First-principles data

When CdMnS2 [R3m] is calculated with r2SCAN (remark: not the ground state), the largest spin moment on one atom is 4.437 μB.
When Co6Ga2GeMn3 [P-3m1] (-4.5% uniaxial strain along [11-20], other dimensions held) is calculated with PBE, the largest spin moment on one atom is 2.778 μB and the uniaxial stress, positive in tension is -18.48 GPa.
We ran PBEsol on ScCrFeCoO6 [R3] (+0.75% shear strain between [1-100] and [0001]) and found that its largest spin moment on one atom is 3.634 μB, its energy relative to the unstrained cell is 0.188 meV/atom and its shear stress is 0.775 GPa.
When 9R-barium manganese trioxide is calculated with r2SCAN (remark: not the ground state), the largest spin moment on one atom is 2.762 μB. In the lab, BaMnO3 (P63/mmc) shows an ordered moment of 1.31 μB (for Mn, 1.7 K, neutron powder diffraction).
When SrLaFe3O7 [Cmm2] is calculated with r2SCAN, the largest spin moment on one atom is 3.920 μB.
We ran r2SCAN on As2MnNiO6 [C2/c] and found that its largest spin moment on one atom is 3.030 μB.
We ran r2SCAN on Cr5Li4O12 [P-3] and found that its largest spin moment on one atom is 2.330 μB.
When CdMnSeTe [R3m] (+2% uniaxial strain along [0001]) is calculated with SCAN (remark: not the ground state), the largest spin moment on one atom is 4.448 μB.